DFT results

crystal, space group, case, method, remark, result, experimental value
tetragonal Sr2GaSbO6, "I4/m, tetragonal", -, HSE06, -, calculated least direct gap 3.32 eV; calculated band gap with spin-orbit coupling 3.31 eV; density 6.32 g/cm³; energy above competing phases 13 meV/atom, "band gap 3.52 eV (powder, 295 K, diffuse reflectance), density 6.22 g/cm³ (tetragonal)"
orthorhombic NbTe5, "Cmcm, orthorhombic", -, r2SCAN, -, ratio of the second-greatest to the greatest of the three principal plasma energies 0.91; share of sunlight that a flat surface absorbs 49 %; transmittance of daylight through a film 10 nm thick 30 %; plasmonic quality −ε1/ε2 at 633 nm 0.00; reflectance at 633 nm 45 %; contrast of the reflectance between polarisations at 633 nm 22 points, -
orthorhombic HoGa, "Cmcm, orthorhombic", -, optB86b-vdW, -, density 8.46 g/cm³; energy above competing phases -33 meV/atom; states at Fermi level 0.88 per eV per atom, -
dolomite-type BaSn(BO3)2, -, -, HSE06, -, lattice thermal conductivity along a at 300 K by the Boltzmann equation in HSE06 5.56 W/(m K); lattice thermal conductivity along b at 300 K by the Boltzmann equation in HSE06 5.56 W/(m K); lattice thermal conductivity along c at 300 K by the Boltzmann equation in HSE06 2.76 W/(m K); free path beyond which half of the heat is carried at 300 K by the Boltzmann equation in HSE06 30.4 nm; mean lattice thermal conductivity with one isotope of each element at 300 K by the Boltzmann equation in HSE06 4.68 W/(m K); share of the heat-carrying phonons' scattering that is by four-phonon collisions at 300 K by the Boltzmann equation in HSE06 13.4 %, "thermal conductivity 5.3 W/(m K) (dolomite type, ceramic), thermal conductivity 5.4 W/(m K) (commercial low-temperature co-fired ceramic)"
rhombohedral BiZnO3, "R3, rhombohedral", -, "derived from AMSET without the carriers' screening of phonons (r²SCAN's bands fitted to HSE06's, with spin-orbit coupling), and from the phonons' Boltzmann equation (r²SCAN)", -, peak figure of merit with holes at 600 K for the lattice scaled from 300 K 0.156, -
DyZn, Pm-3m, -, r2SCAN, -, shear modulus 34 GPa; Young's modulus 87 GPa, -
hexagonal Ca2PtGe3, "P6/mmm, hexagonal", spin-orbit: if heavy, "the Boltzmann equation for a metal (r²SCAN, scaled by Ziman's formula, with PBEsol's spin-orbit correction)", -, "phonon-limited resistivity at 77 K by Ziman's formula in r2SCAN, with any correction for spin-orbit coupling 7.59 μΩ cm", -
monoclinic Bi2AlSe4Br, "C2/m, monoclinic", -, phonons at Γ and the response to a field (r²SCAN+rVV10), -, "static permittivity, as AMSET was given it 29.3; polar phonon's effective energy 21 meV", -
Ti2VO5, C2/c, "temperature: 300, grain: 50", "Boltzmann equation in PET-OMat, on a structure that the potential relaxed and DFT didn't", without scattering by spins, mean lattice thermal conductivity at 300 K by the Boltzmann equation in a learned potential 6.52 W/(m K); lattice thermal conductivity in its best direction at 300 K by the Boltzmann equation in a learned potential 7.34 W/(m K); lattice thermal conductivity in its worst direction at 300 K by the Boltzmann equation in a learned potential 5.80 W/(m K); ratio of the best direction's lattice thermal conductivity to the worst's at 300 K by the Boltzmann equation in a learned potential 1.27; mean lattice thermal conductivity with one isotope of each element at 300 K by the Boltzmann equation in a learned potential 6.54 W/(m K); lattice thermal conductivity along a at 300 K by the Boltzmann equation in a learned potential 5.85 W/(m K), -
tetragonal Mg2SnSiP4, "I-4, tetragonal", -, HSE06, -, calculated least direct gap 2.32 eV, -
antiperovskite Tm3InN, -, -, r²SCAN+rVV10, -, volume 20.5 Å³ per atom, volume 20.87 Å³/atom (diffraction)
rhombohedral Ba2BiIrO6, "R-3, rhombohedral", -, r2SCAN, -, density 8.38 g/cm³; energy above competing phases 19 meV/atom; cohesive energy 4.94 eV/atom; states at Fermi level 0.21 per eV per atom, -